DFT results

Q: What does DFT-PBEsol give for hcp hafnium (P63/mmc) (-1% biaxial strain in the (0001) plane)?
A: The V/N is 21.3 A^3/atom.
Measurements on unstrained Hf (P63/mmc) find a volume of 22.38 Å³/atom (diffraction).

Q: What does DFT-PBEsol give for rock-salt calcium telluride (Fm-3m)?
A: The E_form is -1.65 eV atom⁻¹.
Experimentally, it has a formation enthalpy of -63 kcal/mol.

Task: estimate the PET-OMAD-S (machine-learned potential) result for Zn3V (Pm-3m).
Answer: Hill-averaged shear modulus GH 68.49 GPa, polycrystalline Young's modulus (Hill) 175.2 GPa, elastic stiffness c11 196.4 GPa, elastic stiffness c12 99.92 GPa, elastic stiffness c44 86.62 GPa and ν_VRH 0.279

Task: estimate the GLLB-SC result for YTlS2 (R-3m) (on the lattice of KYS2).
Answer: average electron effective mass 0.79 m_0

Task: estimate the PET-OMAD-S (machine-learned potential) result for CuAu-type GaInP2 (remark: without LO-TO splitting).
Answer: maximum zone-center phonon frequency (no LO-TO splitting) 330 cm^-1
When GaInP2 (alloy, F-43m) is measured, the highest zone-centre phonon is 372 cm⁻¹ (infrared transmission).

Task: estimate the PBEsol+D3(BJ) result for CdBeSSe (P3m1) (-1.2% biaxial strain in the (0001) plane).
Answer: V/N 19.5 A^3/atom

Q: What does DFT-PBEsol give for CaAl2Si2-type Mg2BaAs2 (P-3m1)?
A: The mass per unit volume is 4.221 g/cm3, the mean nearest-neighbour (NN) spacing is 2.823 Å, the lattice parameter a is 4.464 Å, the lattice parameter c is 7.654 Å and the ⟨d⟩ from the As site to its 4 NNs is 2.704 Å.

Task: estimate the DFT (LDA) result for InAuLi2 (F-43m).
Answer: average DOS within approximately ±0.2 eV of the Fermi level 0.293 states/eV per atom and average Fermi velocity 10.85 10⁵ m/s

Task: estimate the DFT-PBE result for delta-hafnium mononitride.
Answer: V/N 11.7 A^3/atom
As measured, it has a volume of 11.53 Å³/atom (diffraction).

Q: What does DFT-PBEsol give for AlB2-type ScB2 (P6/mmm)?
A: The V/N is 9.9 A^3/atom.
In the lab, it shows a volume of 10.08 Å³/atom (diffraction).

Q: What does DFT-PBEsol give for AlBP2 (P3m1) (-3% uniaxial strain along [1-100])?
A: The isotropic aggregate VS is 5.067 km/s and the elastic-constant Debye temperature TD is 672.1 K.

Task: estimate the PET-OMAD-S (machine-learned potential) result for rutile stannic oxide (P42/mnm) (started as Pnnm).
Answer: bulk modulus K 182 GPa
Measurements on it find a bulk modulus of 205 GPa.

Task: estimate the DFT-PBEsol result for TiSiO4 (I-4m2).
Answer: elastic-constant Debye temperature TD 456.3 K

Task: estimate the DFT (LDA) result for diplatinum silicide (Pt2Si) (I4/mmm) (-0.5% biaxial strain in the (001) plane).
Answer: V/N 15.1 A^3/atom
As measured, unstrained Pt2Si (I4/mmm) has a volume of 15.49 Å³/atom (diffraction).

Task: estimate the DFT (r2SCAN) result for L12 Pt3Sc (Pm-3m) (remark: doubtful).
Answer: electron-phonon interaction constant lambda 0.333

Task: estimate the DFT-PBEsol result for WNbC (P4/nmm).
Answer: E_form -0.40 eV atom⁻¹